gamma-CuTi-type TiAg, Na incorporated on the Ti sublattice (Na(Ti)), 1 in 16
functional: r2SCAN+SOC
remark: doubtful: it includes the strain energy of another functional's geometry
substitution energy: 2.6 eV

NiSe2 (nickel diselenide) in #141
functional: MACE-MPA-0 (machine-learned potential)
volume: 20 Å³ per atom
observed: NiSe2 (Pa-3): volume 17.67 Å³/atom (diffraction)

Cu2HgSnS4 in I-42m, Ni substituting for Cu, 1 in 8
functional: r2SCAN
substitution energy: 0.5 eV

TaFePt14 in P4/mmm, neutral O interstitial, 32-atom cell
functional: r2SCAN
density of states within about 0.4 eV of the Fermi level: 0.890 states/eV per atom
spin polarisation near the Fermi level: -4.87 %
net spin moment of the cell: 10.75 μB
largest spin moment on one atom: 3.590 μB